First-principles data

LiAlNbP3 (Ama2) was studied in PET-MAD-S 1.6 (machine-learned potential) (remark: doubtful: it relaxed to a cell whose proportions differ from the given one's by over 8%), where its polycrystalline shear modulus in the Voigt-Reuss-Hill approximation equals 14.27 GPa and its isotropic Young's modulus in the Voigt–Reuss–Hill (VRH) scheme equals 39.50 GPa.
Within PET-MAD-S 1.6 (machine-learned potential), ordered PbS0.2Te0.8 (I4/mmm) is found to have a polycrystalline shear modulus in the Voigt-Reuss-Hill approximation of 20.31 GPa, an isotropic Young's modulus in the Voigt–Reuss–Hill (VRH) scheme of 52.09 GPa, an elastic modulus C11 of 67.18 GPa, an elastic modulus C12 of 44.90 GPa, an elastic modulus C13 of 7.44 GPa and an elastic modulus C33 of 105.2 GPa.
wurtzite AlAs (P63mc) (on the lattice of GaAs) was studied in WC, where its polycrystalline shear modulus in the Voigt-Reuss-Hill approximation equals 38.00 GPa, its isotropic Young's modulus in the Voigt–Reuss–Hill (VRH) scheme equals 96.86 GPa, its elastic modulus C11 equals 127.8 GPa, its elastic modulus C12 equals 49.84 GPa and its elastic modulus C13 equals 35.73 GPa. In experiments on unstrained AlAs (F-43m), the shear modulus is 42.4 GPa and the Young's modulus is 116 GPa.
zinc-blende GaAs (F-43m) was studied in GFN1-xTB (tight binding), where its polycrystalline shear modulus in the Voigt-Reuss-Hill approximation equals 29.31 GPa, its isotropic Young's modulus in the Voigt–Reuss–Hill (VRH) scheme equals 74.85 GPa, its elastic modulus C11 equals 83.56 GPa, its elastic modulus C12 equals 42.15 GPa, its elastic modulus C44 equals 36.99 GPa and its ν_VRH equals 0.277. Experimentally, GaAs (F-43m) has a shear modulus of 46.6 GPa, a Young's modulus of 120 GPa (zincblende), a C11 of 118 GPa (cubic, single crystal, 298 K), a C12 of 53.8 GPa (zinc blende, 300 K), a C44 of 59.4 GPa (zincblende, single crystal, pure) and a Poisson's ratio of 0.24.
NbFeBi (F-43m) (on the lattice of NbFeSb) was studied in GGA-PBEsol, where its polycrystalline shear modulus in the Voigt-Reuss-Hill approximation equals 75.85 GPa, its isotropic Young's modulus in the Voigt–Reuss–Hill (VRH) scheme equals 203.6 GPa, its elastic modulus C11 equals 376.5 GPa, its elastic modulus C12 equals 133.3 GPa and its elastic modulus C44 equals 54.77 GPa.
Within PET-OMat-S (machine-learned potential), Pd3Cu (Cmmm) is found to have a polycrystalline shear modulus in the Voigt-Reuss-Hill approximation of 47.45 GPa, an isotropic Young's modulus in the Voigt–Reuss–Hill (VRH) scheme of 129.6 GPa, a ν_VRH of 0.366, a longitudinal sound velocity v_l (polycrystalline) of 4.527 km/s, a v_t (polycrystal) of 2.083 km/s and a θ_D^el of 286.4 K.
Within PET-OMAD-S (machine-learned potential), hafnium carbide (Fm-3m) (same cell size and shape as TaC) is found to have a polycrystalline shear modulus in the Voigt-Reuss-Hill approximation of 211.1 GPa, an isotropic Young's modulus in the Voigt–Reuss–Hill (VRH) scheme of 536.5 GPa, an elastic modulus C11 of 845.2 GPa, an elastic modulus C12 of 162.9 GPa, an elastic modulus C44 of 151.5 GPa and a ν_VRH of 0.271. When unstrained HfC (B1 NaCl, Fm-3m) is measured, the C11 is 500 GPa (298 K), the C12 is 114 GPa (298 K) and the C44 is 180 GPa (298 K). When unstrained HfC (Fm-3m) is measured, the Young's modulus is 460 GPa and the Poisson's ratio is 0.166 (polycrystal, 95% dense, 298 K). When unstrained HfC (rock salt, Fm-3m) is measured, the shear modulus is 179 GPa.
Within PET-MAD-S 1.6 (machine-learned potential), NbWMoSi6 (Fmm2) is found to have a polycrystalline shear modulus in the Voigt-Reuss-Hill approximation of 158.1 GPa and an isotropic Young's modulus in the Voigt–Reuss–Hill (VRH) scheme of 367.1 GPa.
Sr2NbTiO6 (P4/mmm) was studied in SevenNet-l3i5 (machine-learned potential), where its polycrystalline shear modulus in the Voigt-Reuss-Hill approximation equals 81.06 GPa, its isotropic Young's modulus in the Voigt–Reuss–Hill (VRH) scheme equals 208.6 GPa, its ν_VRH equals 0.287, its longitudinal sound velocity v_l (polycrystalline) equals 7.184 km/s, its v_t (polycrystal) equals 3.928 km/s and its θ_D^el equals 554.3 K.
RhCu5Al2 (R-3m) was studied in PET-OMAD-S (machine-learned potential), where its polycrystalline shear modulus in the Voigt-Reuss-Hill approximation equals 33.00 GPa, its isotropic Young's modulus in the Voigt–Reuss–Hill (VRH) scheme equals 92.45 GPa, its elastic modulus C11 equals 261.3 GPa, its elastic modulus C12 equals 123.4 GPa, its elastic modulus C13 equals 83.05 GPa and its elastic modulus C33 equals 298.5 GPa.
Within GGA-PBEsol, ordered CdSe0.5Te0.5 (P3m1) is found to have a polycrystalline shear modulus in the Voigt-Reuss-Hill approximation of 14.06 GPa, an isotropic Young's modulus in the Voigt–Reuss–Hill (VRH) scheme of 38.28 GPa, an elastic modulus C11 of 65.90 GPa, an elastic modulus C12 of 38.25 GPa and an elastic modulus C13 of 32.36 GPa.
Within SevenNet-0 (machine-learned potential), Mn5FeSn2 (Amm2) is found to have a polycrystalline shear modulus in the Voigt-Reuss-Hill approximation of 44.06 GPa, an isotropic Young's modulus in the Voigt–Reuss–Hill (VRH) scheme of 109.9 GPa, a ν_VRH of 0.247, a longitudinal sound velocity v_l (polycrystalline) of 3.950 km/s, a v_t (polycrystal) of 2.290 km/s and a θ_D^el of 313.7 K.